{"formula": "fluorite thorium dioxide", "case": "-1.5% strain applied along the [111] axis", "xc": "GGA-PBEsol", "lowest zone-center optical phonon frequency (negative if imaginary) [1/cm]": 282.2, "lattice thermal conductivity at 300 K, averaged over x, y and z [W/(m·K)]": 18.48, "κL perpendicular to c at 300 K [W/(m·K)]": 18.07, "lattice contribution to the c-axis thermal conductivity at 300 K [W/(m·K)]": 19.29, "average lattice thermal conductivity of the isotopically pure crystal at 300 K [W/(m·K)]": 18.50, "expt.": "unstrained ThO2 (Fm-3m): thermal conductivity 13 W/(m K) (300 K, sample density 9.1 g/cm3), thermal conductivity 13 W/(m K) (300 K, density 9110 kg/m3)"}
{"formula": "chalcopyrite CuAlSe2", "sg": "I-42d", "case": "+1% biaxial strain in the (100) plane", "xc": "SCAN+rVV10", "computed bandgap energy [eV]": 1.38, "expt.": "unstrained CuAlSe2 (I-42d): band gap 2.67 eV (295 K)"}
{"formula": "KTlGeCl6", "sg": "F-43m, #216", "xc": "GGA-PBEsol", "computed direct gap Eg,dir [eV]": 1.754}
{"formula": "Fe3Zn", "sg": "Pm-3m, #221", "xc": "HSE06 hybrid DFT", "DOS near EF (about ±0.2 eV) [states/eV per atom]": 0.713, "spin polarization near the Fermi level [%]": -70.28, "largest on-site spin moment [μ_B]": 3.125}